DFT-PBE gives orthorhombic Li$_4$MoFe$_3$P$_4$ in Amm2 (under biaxial strain of -1% in the (100) plane) a first-shell P bond distance (max.) of 2.832 angstrom and an ε$_⊥$ (normal to the (100) plane) of 0.731 %.
DFT-PBEsol predicts that tetragonal HfGeSi$_4$N$_8$ in I$\bar{4}$ (uniaxial [001] strain of +1%) has an a of 6.716 angstrom, a c-axis lattice parameter of 6.665 angstrom, a density ρ of 5.253 g/cm³, a mean nearest-neighbour (NN) spacing of 1.768 angstrom, a shortest Hf–X distance (X in the first shell) of 1.997 angstrom and a first-shell Hf bond distance (max.) of 1.997 angstrom.
DFT (r2SCAN) gives orthorhombic Ba$_3$Ti$_2$SnO$_9$ in Cmm2 (uniaxial [010] strain of -1.2%) a ΔE vs. the undeformed cell of 1.771 meV/atom and an axial stress under uniaxial loading (tensile positive) of -3.345 GPa.
PET-MAD-S 1.6 (machine-learned potential) gives chalcopyrite CdSnP$_2$ a V/N of 25.5 Å³ per atom.
DFT (LDA) gives Ga4PAsSb2 in R3m (on the lattice of Al4PAsSb2) a DOS within ~0.2 eV of E$_F$ of 0.035 states/eV per atom.
DFT-PBEsol predicts that HfZrNb2Si4 in Pmmm (at 6 GPa) has a DOS within ~0.2 eV of E$_F$ of 0.495 states/eV per atom.
DFT-PBE gives TiNbCo4 in Pmma a magnetic moment per atom of 0.13 Bohr magnetons per atom.
DFT-PBE predicts that β-GaAlO$_3$ in C2/m (+3% axial strain along [010] at fixed cross-section) (remark: doubtful) has a directional harmonic mean hole mass ⟨1/m$_h$*⟩⁻¹ of 5.573 m₀.
PET-OMAD-S+D3(BJ) (machine-learned potential) gives monoclinic SnWO$_5$ in Pm a lowest Γ-point phonon frequency excluding acoustic modes (imaginary reported as negative) of -90.19 1/cm.
optB88-vdW predicts that tetragonal Ge$_2$SSe in P4/mmm (remark: without LO-TO splitting) has an ω$_{max}$(Γ) of 119 1/cm.
DFT (r2SCAN) gives monoclinic HfWV$_2$S$_8$ in P2/m (remark: doubtful: it includes the strain energy of another functional's geometry) an E$_{form}$ of -0.91 eV/atom.
DFT (LDA) predicts that CaHfCo₅Ni₅ in Cmm2 has a DOS within ~0.4 eV of E$_F$ of 1.331 states/eV per atom, a spin polarization near the Fermi level of -40.76 % and a maximum site-projected spin moment of 1.313 μ_B.
DFT-PBEsol gives tetragonal Pb$_2$ZnN$_2$ in I4/mmm (at p = 5 GPa) a V/N of 16.6 Å³ per atom.
DFT (r2SCAN) predicts that Mn6BiO8 in Fm-3m has a maximum site-projected spin moment of 4.260 μ_B.
DFT-PBEsol gives TlAlSSe in R3m (+2.25% biaxial strain in the (0001) plane) a V/N of 22.4 Å³ per atom.
PBE+U gives orthorhombic Ni$_6$OF$_{11}$ in Amm2 a V/N of 11.5 Å³ per atom.
WC gives BaSrO2 in R-3m (remark: doubtful) a directional harmonic mean hole mass ⟨1/m$_h$*⟩⁻¹ of 1.118 m₀.
DFT (LDA) gives a two-dimensional crystal of V$_2$S$_3$Se (with the lattice vectors of Mo$_2$S$_3$Se) a DOS within ~0.2 eV of E$_F$ of 0.952 states/eV per atom, a spin polarization near the Fermi level of -3.64 % and a maximum site-projected spin moment of 0.141 μ_B.
PET-OMat-S (machine-learned potential) predicts that tetragonal AlTaO$_4$ in P$\bar{4}$m2 has a V/N of 10.1 Å³ per atom. When AlTaO4 (C2/m) is measured, the volume is 11.73 Å³/atom (diffraction).
PET-OMat-S (machine-learned potential) gives orthorhombic BaCoOSe in Cmcm (under biaxial strain of +1.2% in the (001) plane) a V/N of 22.2 Å³ per atom.
PBE+D3+SOC gives rhombohedral AsSb in R3m a calculated VBM–CBM gap of 0.00 eV. When it is measured, the band gap is 0 eV (metallic, no gap).
DFT-PBE gives NiCu in R-3m (on the lattice of IrCu) a ⟨v$_F$⟩ of 2.885 10⁵ m/s and a maximum site-projected spin moment of 0.324 μ_B.
DFT-PBEsol gives TiW in Cmmm (+1% biaxial strain in the (001) plane) a lowest Γ-point phonon frequency excluding acoustic modes (imaginary reported as negative) of 152.9 1/cm.
PET-OMAD-S (machine-learned potential) predicts that orthorhombic TiTaC$_2$ in Pmm2 has an E$_{form}$ of -0.22 eV/atom.
DFT-PBEsol gives tetragonal TlAlBi$_2$ in P4/mmm a calculated VBM–CBM gap of 0.00 eV.
DFT (r2SCAN) predicts that tetragonal CsSnClIBr in P4/mmm (uniaxial [100] strain of -2.4%) (remark: doubtful) has a ΔE vs. the undeformed cell of 3.805 meV/atom.
DFT-PBE gives orthorhombic AuIn$_4$ in Ccce (under biaxial strain of +1.5% in the (001) plane) a V/N of 26.4 Å³ per atom.
DFT-PBE gives monoclinic Na$_2$VAlO$_4$ in C2/m (↑↓↑↓ spin stacking of (010) planes) a magnetic moment per atom of 0.00 Bohr magnetons per atom.
PET-OMat-S (machine-learned potential) gives monoclinic HfZrO$_4$ in P2$_1$/m (uniaxial [100] strain of +0.5%) a ΔE vs. the undeformed cell of 0.224 meV/atom and an axial stress under uniaxial loading (tensile positive) of 1.256 GPa.
HSE06@PBE gives CaZn3O4 in I-42m a calculated lowest direct bandgap of 3.161 eV.
DFT-PBEsol predicts that Lu3TaO7 in C2221 has an average electron effective mass of 1.28 m₀.
PBE+D3(BJ) predicts that rhombohedral SrSbSe$_3$ in R$\bar{3}$ has a directional harmonic mean hole mass ⟨1/m$_h$*⟩⁻¹ of 1.215 m₀.